Calculated properties

[PBE] ordered Mg0.25Cd0.75Se (Amm2, #38), lattice parameters set to MgCd3S4 values: calculated band gap = 1.22 eV
[PBEsol] AgCa6In (P-6m2, #187): calculated band gap = 0.00 eV
[PBE0@PBE] YAlO3 (I4/mcm): calculated band gap = 6.23 eV
[PBE] Al2In3NSb4 (R3m, #160), lattice parameters set to In3Al2NAs4 values: calculated band gap = 0.00 eV
[HSE06@PBE] CdO6Si2Zn (Cm, #8), +1.5% biaxial strain parallel to (010): calculated band gap = 2.87 eV
[HSE06@PBE] Al3InSe8Zn2 (C2, #5): calculated band gap = 2.68 eV
[PBEsol] wurtzite aluminium antimonide (P6_3mc, #186): calculated band gap = 1.01 eV [lab value: AlSb (zincblende, F-43m): band gap 1.65 eV]
[RPBE] Cs2HgO2 (I4/mmm, #139), +1% biaxial strain parallel to (001): calculated band gap = 2.23 eV
[GW (G0W0@PBE)] GeSi3 (P3m1), +1.5% biaxial strain in the (0001) plane: calculated band gap = 0.84 eV
[PBE] Ge2HfO8Si (P3, #143): calculated band gap = 3.57 eV
[PBEsol] Co2NiSi2Ti (Pmc2_1, #26), +3% [100] uniaxial strain: calculated band gap = 0.00 eV
[PBE] Cd7S2Se5 (R-3m, #166): calculated band gap = 0.00 eV
[PBEsol] NbFeCoSi (F-43m): calculated band gap = 0.00 eV
[HSE06@PBE] F2Ga2MgN2 (F-43m, #216): calculated band gap = 1.37 eV
[LDA] Ga6AlAs6Sb (Cm), at 2 GPa: calculated band gap = 0.54 eV
[B3LYP] chalcopyrite CdSiAs2 (I-42d), +4.5% biaxial strain in the (001) plane, other dimensions held (remark: doubtful: the step to a band edge, which was taken from another method's bands, may not hold here): calculated band gap = 0.00 eV [lab value: unstrained CdSiAs2 (chalcopyrite, I-42d): band gap 1.55 eV (298 K, direct)]
[HSE06@PBE] Ga3AlN4 (Pm): calculated band gap = 3.73 eV [lab value: Ga3AlN4 (alloy, P63mc): band gap 3.95 eV (film, 106 nm, 300 K, spectroscopic ellipsometry)]
[PBE+D3(BJ)] elemental sulfur (S) (P3_221, #154), at 1 gigapascals: calculated band gap = 1.52 eV [lab value: S (Fddd) at ambient pressure: band gap 2.6 eV (300 K)]
[HSE06+D3(BJ)] common salt (NaCl), lattice parameters set to NaBr values: calculated band gap = 5.76 eV [lab value: unstrained NaCl (rock salt, Fm-3m): band gap 8.75 eV (mostly low-temperature values)]
[r2SCAN] HfO8VW2 (P2/m, #10), lattice parameters set to HfW2NbO8 values: calculated band gap = 0.00 eV
[r2SCAN] ordered Sn0.25Ge0.625Si0.125 (P3m1, #156), strained +3.6% in shear between [0001] and [11-20]: calculated band gap = 0.00 eV
[HSE06@PBE] ordered Cd0.5Zn0.5F2 (Cmmm, #65), -2% [100] uniaxial strain: calculated band gap = 5.29 eV
[HSE06@PBE] Ba2ClP (R-3m, #166), +1.6% strain along [11-20], no Poisson relaxation: calculated band gap = 1.85 eV
[PBEsol] L10 PtZn (P4/mmm, #123), -2.4% biaxial strain parallel to (001): calculated band gap = 0.00 eV
[PBEsol] BaAl4 (I4/mmm), +1.5% uniaxial strain along [001]: calculated band gap = 0.00 eV
[PBE0@PBE] In4Ga2Se5S, sheet, +1.5% biaxial strain in its plane: calculated band gap = 2.89 eV
[HSE06@PBE] ordered Sn0.25Si0.75 (P-4m2, #115), strained +1.8% in shear between [100] and [001]: calculated band gap = 0.70 eV
[PBE] Bi2CdS4 (I-42d, #122): calculated band gap = 1.05 eV
[PBEsol] tetragonal hafnium(IV) oxide, +3% biaxial strain in (001), no Poisson relaxation: calculated band gap = 4.09 eV [lab value: unstrained HfO2 (phase not stated): band gap 5.68 eV (approximate value)]
[AM05] Sn2SSe (R-3m): calculated band gap = 0.00 eV
[HSE06] baddeleyite-type NOTa: calculated band gap = 3.10 eV [lab value: band gap 2.5 eV (approximate value)]
[PBE] zabuyelite (Li2CO3) (C2/c), -2.25% biaxial strain in the (100) plane, other dimensions held: calculated band gap = 5.08 eV [lab value: unstrained Li2CO3 (C2/c): optical gap 7.5 eV (roughly, between 7.1 and 7.6 eV by the onset's assumed shape, at 295 K, by reflection electron energy loss spectroscopy)]